{"formula": "Cu2InScO4", "sg": "P-3m1", "xc": "GGA-PBEsol", "volume [Å³ per atom]": 13.1}
{"formula": "Nb2Mo3", "sg": "C2/m", "case": "+1% [100] uniaxial strain", "xc": "r2SCAN meta-GGA", "volume [Å³ per atom]": 16.5}
{"formula": "B2 ScPt", "observed": "volume 17.48 Å³/atom (diffraction)", "xc": "GGA-PBEsol", "volume [Å³ per atom]": 17.4}
{"formula": "YVB3C", "sg": "Pbam", "xc": "GGA-PBE", "volume [Å³ per atom]": 9.6}
{"formula": "MgCd2ZnO4", "sg": "Cm", "case": "-2.25% [100] uniaxial strain", "xc": "GGA-PBEsol", "volume [Å³ per atom]": 13.8}
{"formula": "CuAsO2", "sg": "P4mm", "xc": "GGA-PBEsol", "volume [Å³ per atom]": 11.8}
{"formula": "Ge2SbGaTe5", "sg": "P3m1", "case": "-4.5% biaxial strain in the (0001) plane", "xc": "DFT-LDA", "volume [Å³ per atom]": 25.2}
{"formula": "InGaO3", "sg": "R-3", "observed": "InGaO3 (P63/mmc): volume 11.42 Å³/atom (diffraction)", "xc": "GGA-PBE", "volume [Å³ per atom]": 11.6}
{"formula": "In4Se3S", "sg": "P3m1", "case": "-1.5% biaxial strain in the (0001) plane", "xc": "PET-MAD-S 1.6+D3(BJ) (machine-learned potential)", "volume [Å³ per atom]": 28.0}
{"formula": "ZrSSe", "sg": "P3m1", "xc": "optB88-vdW", "volume [Å³ per atom]": 24.2}
{"formula": "Mn2SbCl", "sg": "P3m1", "xc": "GGA-PBEsol", "remark": "doubtful: the cell's symmetry or starting geometry may have kept it from a lower structure", "volume [Å³ per atom]": 25.3}
{"formula": "Ba3Si4", "sg": "P4_2/mnm", "case": "(110) biaxial strain, ε = -0.75%", "xc": "PET-MAD-S 1.6+D3(BJ) (machine-learned potential)", "volume [Å³ per atom]": 29.9}
{"formula": "Ti2CO", "sg": "P-6m2", "xc": "GGA-PBE", "volume [Å³ per atom]": 10.5}
{"formula": "Ti2SSe3", "sg": "P3m1", "xc": "DFT-LDA", "volume [Å³ per atom]": 19.1}
{"formula": "Cd2SeTe", "sg": "P4/mmm", "case": "external pressure of 1.5 GPa", "xc": "SevenNet-l3i5 (machine-learned potential)", "volume [Å³ per atom]": 25.6}
{"formula": "NaBiS2", "sg": "R-3m", "case": "(0001) biaxial strain, ε = -0.5%", "xc": "PBE+D3(BJ)", "volume [Å³ per atom]": 23.1}